DFT-r2SCAN run on Co2Ge3S8 (P-4, #81) finished: volume per atom = 21.5 Å³/atom
DFT-r2SCAN run on TiSiTe3 (P-1, #2) finished: volume per atom = 30.1 Å³/atom
DFT-r2SCAN run on RbInGeCl6 (P3, #143), no spin finished: volume per atom = 31.9 Å³/atom
r2SCAN+rVV10 run on Sc2Si2N4Se (R-3, #148) finished: volume per atom = 13.5 Å³/atom
DFT-r2SCAN run on Cu5O4F (P1) finished: volume per atom = 11.0 Å³/atom
r2SCANh run on NaIrO2 (R-3m, #166) finished: volume per atom = 11.0 Å³/atom
r2SCAN+rVV10 run on yttrium monocarbide (Cc, #9) finished: volume per atom = 17.1 Å³/atom
DFT-r2SCAN run on Fe9BeAl17 (I4mm, #107) finished: volume per atom = 12.4 Å³/atom
r2SCAN+rVV10 run on Er3CoBr3 (I4132, #214), no spin finished: volume per atom = 25.1 Å³/atom
DFT-r2SCAN run on AlMo2N5 (P-1, #2) finished: volume per atom = 12.5 Å³/atom
r2SCAN+U+rVV10 run on LaFeSnO5 (Pc, #7) finished: volume per atom = 13.1 Å³/atom
r2SCAN+rVV10 run on OsSbTe (Pbca) finished: volume per atom = 22.0 Å³/atom
DFT-r2SCAN run on BaSrRuNbO6 (F-43m, #216) finished: volume per atom = 13.0 Å³/atom
r2SCAN+rVV10 run on RePdP2 (P2/m, #10) finished: volume per atom = 15.1 Å³/atom
r2SCAN+rVV10 run on In2S3 (R3m) finished: volume per atom = 24.0 Å³/atom; vs experiment: In2S3 (R-3c): volume 21.83 Å³/atom (diffraction)
DFT-r2SCAN run on MoMn2GeC (Cmcm) finished: volume per atom = 12.6 Å³/atom
r2SCAN+rVV10 run on Mn6C2N (I41/amd) finished: volume per atom = 10.7 Å³/atom
r2SCAN+rVV10 run on Cu2SiO3(SeO3) (P21/c, #14) finished: volume per atom = 12.1 Å³/atom
DFT-r2SCAN run on MgWAg2 (Fm-3m, #225) finished: volume per atom = 17.4 Å³/atom
r2SCAN+rVV10 run on Hg2OS (P-1) finished: volume per atom = 22.4 Å³/atom
r2SCAN+U run on TlFeCO4 (P4/nmm, #129) finished: volume per atom = 15.6 Å³/atom
DFT-r2SCAN run on Zr2WN4 (Fd-3m, #227) finished: volume per atom = 12.8 Å³/atom
DFT-r2SCAN run on h-magnesium oxide finished: volume per atom = 11.0 Å³/atom; vs experiment: MgO (Fm-3m): volume 9.34 Å³/atom (diffraction)
r2SCAN+U run on Ba2CoO4 (P21/c, #14) finished: volume per atom = 17.0 Å³/atom; vs experiment: volume 16.64 Å³/atom (293 K, diffraction)